Calculated properties

Al<sub>17</sub>Ge<sub>6</sub>O<sub>36</sub>(AsO<sub>4</sub>) (Pm) (no spin) was studied in r2SCAN, where its V/N equals 11.3 A^3/atom.

Nd<sub>11</sub>Ir<sub>4</sub>In<sub>9</sub> intermetallic (Cmmm) was studied in r2SCAN, where its V/N equals 26.4 A^3/atom.

Sr23CaNi24O72 (Cm) was studied in r2SCAN+U, where its V/N equals 12.0 A^3/atom.

ferroelectric LiNbO3 (R3c) was studied in r2SCAN+rVV10, where its V/N equals 10.5 A^3/atom. As measured, LiNbO3 (R3c) has a volume of 10.62 Å³/atom (300 K, diffraction).

Within r2SCAN, LiPdAu<sub>2</sub>O<sub>4</sub> (lithium palladium gold oxide) (P2/m) (no spin) is found to have a V/N of 12.0 A^3/atom.

Within r2SCAN, BaRh<sub>5</sub>Sb<sub>3</sub> (barium rhodium antimonide) (Cmcm) is found to have a V/N of 20.5 A^3/atom.

Within r2SCAN, Tc<sub>3</sub>Ni<sub>9</sub>Ga<sub>3</sub>Al intermetallic (P4/mmm) is found to have a V/N of 12.0 A^3/atom.

Within r2SCAN+rVV10, SiPN<sub>3</sub> (Cc) is found to have a V/N of 11.1 A^3/atom.